LiF₂H (R3̄m, no. 166) by revTPSS => volume 8.4 Å³ per atom
SnGaAg₂Cu₄ (Amm2, no. 38), -2% biaxial strain parallel to (010) by DFT (PBEsol) => calculated band gap 0.00 eV
V₃Ta₂Si (P6₃/mmc, no. 194) by PET-OMat-S (machine-learned potential) => volume 14.8 Å³ per atom
Sn₂Ag₃Ni₃ (Pmm2, no. 25), (010) biaxial strain, ε_∥ = +1%, ε_⊥ = 0 by DFT (PBE) => density of states within about 0.2 eV of the Fermi level 0.642 states/eV per atom
Ti₅C₂N₃ (C2/m, no. 12), +1.5% biaxial strain parallel to (001) by LAK => density of states within about 0.2 eV of the Fermi level 0.340 states/eV per atom
Mg3PH3 (Pm-3m) by DFT (PBEsol) => mean electron mass 0.28 electron masses
VMo₂WTe₈ (Pmm2, no. 25) by PET-OMat-S (machine-learned potential) (remark: doubtful: it includes the strain energy of another functional's geometry) => energy of formation -0.23 eV per atom
ordered AgTa₀.₅Nb₀.₅O₃ (Amm2, no. 38) by SevenNet-0 (machine-learned potential) => energy of formation -1.87 eV per atom
ordered In₀.₅Ga₀.₅O (P6̄m2, no. 187) by DFT (r2SCAN) (remark: doubtful: it includes the strain energy of another functional's geometry) => energy of formation -1.39 eV per atom
Sr2TiSnO6 (P4/mmm) by DFT (r2SCAN) (remark: doubtful: it includes the strain energy of another functional's geometry) => energy of formation -2.98 eV per atom
RuSrO₃ (I4/mcm, no. 140), +1.5% biaxial strain parallel to (110) by SCAN => density of states within about 0.2 eV of the Fermi level 0.258 states/eV per atom, spin polarisation near the Fermi level -92.52 %, largest spin moment on one atom 1.418 μB [experimental value: unstrained RuSrO3 (Pnma): ordered moment 1.4 μB (for Ru, neutron powder diffraction)]
ordered PbZr₀.₅Ti₀.₅O₃ (P4mm, no. 99) by DFT (PBEsol) (remark: doubtful) => mean electron mass 1.04 electron masses